Calculated properties

According to LDA, nickel monosilicide (NiSi) (space group Pmmn) (applied [010]–[100] shear of +1.5%) has a density of states within about 0.2 eV of the Fermi energy of 0.270 states/eV per atom, an average vF of 5.938 10⁵ m/s, an E_strained − E_unstrained of 1.042 meV atom⁻¹ and a stress in shear of 2.006 GPa.

According to PET-OMAD-S (machine-learned potential), SnBa3S4 (space group Pmm2) (P = 4 GPa) has a mean atomic volume of 26.8 Å³ per atom.

According to PBEsol, GaLa2Te (space group P4/mmm) has a density of states within about 0.2 eV of the Fermi energy of 0.786 states/eV per atom, an average vF of 3.229 10⁵ m/s, an isotropic shear modulus μ (Hill approximation) of 17.32 GPa, a Hill-averaged Young's modulus of 47.16 GPa, an elastic stiffness c11 of 78.55 GPa and an elastic stiffness c12 of 77.12 GPa.

According to r²SCAN-L, ZnMgCdSSe2 (space group Cc) (uniaxial [010] strain of -1.5%) has a calculated smallest valence-to-conduction band gap at the same k-point of 1.955 eV.

At the PBEsol level, RhHf (space group Cmcm) shows a ΔHf of -0.83 eV per atom. In experiments on RhHf (Pm-3m), the formation enthalpy is -191.6 kJ/mol (experimental value quoted from Topor and Kleppa).

At the vdW-DF-C09 level, Ba4Pt (space group Pm-3m) shows a ΔHf of -0.22 eV per atom.

According to r2SCAN, BiGaCo2O6 (space group R3) (remark: not the ground state) has a mean atomic volume of 10.6 Å³ per atom.

According to PBEsol, AlCuRuMo5 (space group Pmm2) has a lowest zone-center optical phonon frequency (negative if imaginary) of 137.0 cm^-1, a dimensionless electron–phonon coupling λel-ph of 0.515 and an average distance an electron travels between collisions at room temperature of 4.065 nm.

According to evGW0+BSE, caesium niobate (CsNbO3) (space group P4mm) (lattice parameters set to TlNbO3 values) has an EB of the lowest-lying direct exciton of 0.596 eV and a refractive index n at 589 nm with electron-hole interaction of 2.084.

At the PBEsol level, FeNbAs (space group F-43m) shows a static k value of 40.5.

At the PBEsol level, Rb2MgSiSe4 (space group I-42m) shows an elastic stiffness c33 of 73.33 GPa, an elastic stiffness c44 of 9.56 GPa, a Poisson's ratio (Hill) of 0.277, a longitudinal wave velocity of the polycrystalline aggregate of 3.134 km s⁻¹, a polycrystalline transverse sound velocity of 1.741 km s⁻¹ and a Debye temperature from elastic wave velocities of 190.6 K.

According to PBEsol+DMFT, Sn4GaZnCo6 (space group P6/mmm) (lattice parameters set to Co6ZnGaGe4 values) has a maximum PM-phase persistent d-shell moment of 0.289 Bohr magnetons, a largest instantaneous d-shell magnetic moment of 1.318 Bohr magnetons and a quasiparticle mass renormalisation of 1.560.

At the LDA level, AgP2 (space group P21/c) (+2% biaxial strain in the (100) plane) shows a calculated smallest valence-to-conduction band gap at the same k-point of 0.698 eV.

According to MACE-MPA-0 (machine-learned potential), Pt2Mo2TiHf3 (space group I4mm) has an isotropic shear modulus μ (Hill approximation) of 56.24 GPa, a Hill-averaged Young's modulus of 151.3 GPa, a maximum phonon frequency at Γ (simulation cell) of 190.9 cm^-1, an enthalpy of mixing ΔH_mix from the P4/mmm end members Hf2MoPt and Ti2MoPt of 16.19 meV atom⁻¹, a Poisson's ratio (Hill) of 0.345 and a longitudinal wave velocity of the polycrystalline aggregate of 4.165 km s⁻¹.

At the r2SCAN level, AuMgRbTe2 (space group Cmme) shows a mean electronic dielectric constant ε∞ of 5.149 and a n∞ (orientational average) of 2.269.

At the WC level, SnIn2S5 (space group P1) shows a calculated smallest valence-to-conduction band gap at the same k-point of 1.459 eV.

According to r2SCAN, InSbS3 (space group Pnma) has a mean atomic volume of 24.5 Å³ per atom.

According to LDA, Ni2AgCuIn2 (space group P3m1) has a mean atomic volume of 14.4 Å³ per atom.

At the r2SCAN level, ZnMg3O2S2 (space group C2) shows a mean atomic volume of 16.1 Å³ per atom.

At the r²SCAN+D3(BJ) level, AlSbSiSe (space group P3m1) shows a mean atomic volume of 27.0 Å³ per atom.

According to SevenNet-l3i5 (machine-learned potential), Bi2CdSrCs2 (space group P-4m2) (remark: without LO-TO splitting) has a highest-frequency Γ mode without LO–TO splitting of 106 cm^-1.

At the HSE06 level, Sc3S4 (space group I4/mmm) shows a mean atomic volume of 19.5 Å³ per atom.

At the r2SCAN level, CaNiN (space group P42/mmc) (remark: doubtful: two programs disagree under PBEsol) shows a c-axis unscreened plasma energy of 0.810 eV and a ρλ along the c-axis of 345.9 10⁻¹⁶ Ω m².

At the LDA (VWN) level, MoWCSi (space group Pmm2) shows a density of states within about 0.2 eV of the Fermi energy of 0.476 states/eV per atom and an average vF of 3.831 10⁵ m/s.

According to r2SCAN, Li3SH (space group Pm-3m) has a ΔHf of -1.07 eV per atom.

At the HSE06 level, Sr2Ag2PSb (space group Amm2) shows a mean atomic volume of 26.2 Å³ per atom.

At the PBEsol level, Ti2Zr3TaN6 (space group P-3m1) shows an elastic stiffness c33 of 462.4 GPa, an elastic stiffness c44 of 208.4 GPa, a Poisson's ratio (Hill) of 0.255, a longitudinal wave velocity of the polycrystalline aggregate of 7.902 km s⁻¹, a polycrystalline transverse sound velocity of 4.531 km s⁻¹ and a Debye temperature from elastic wave velocities of 679.4 K.

At the PET-MAD-S 1.6 (machine-learned potential) level, KRb3Ge2As4 (space group Cm) shows an isotropic shear modulus μ (Hill approximation) of 10.08 GPa, a Hill-averaged Young's modulus of 26.02 GPa, a maximum phonon frequency at Γ (simulation cell) of 268.1 cm^-1, an enthalpy of mixing ΔH_mix from the Ibam end members Rb2GeAs2 and K2GeAs2 of 2.184 meV atom⁻¹, a Poisson's ratio (Hill) of 0.290 and a longitudinal wave velocity of the polycrystalline aggregate of 3.035 km s⁻¹.

According to HISS+SOC, chalcopyrite silver aluminium selenide (P = 1.5 GPa) has a calculated band gap of 2.81 eV. Experiment gives AgAlSe2 (chalcopyrite, I-42d) at ambient pressure a band gap of 2.55 eV.

At the r²SCAN+D3(BJ) level, AlAgGeS4 (space group I-4) shows a harmonic average of the effective mass of holes over crystal directions of 1.236 m_e.

At the PBEsol level, ZnNiLaSi (space group R3m) shows a product of resistivity and electron mean free path, averaged over directions of 13.85 10⁻¹⁶ Ω m², a basal-plane ρλ of 12.95 10⁻¹⁶ Ω m², a ρλ along the c-axis of 16.09 10⁻¹⁶ Ω m², a Poisson's ratio (Hill) of 0.310, a longitudinal wave velocity of the polycrystalline aggregate of 4.765 km s⁻¹ and a polycrystalline transverse sound velocity of 2.501 km s⁻¹.

At the PBEsol level, rock-salt tantalum monocarbide (-1% (110) biaxial strain) shows a mean atomic volume of 10.8 Å³ per atom. In the lab, unstrained TaC (Fm-3m) shows a volume of 11.04 Å³/atom (diffraction).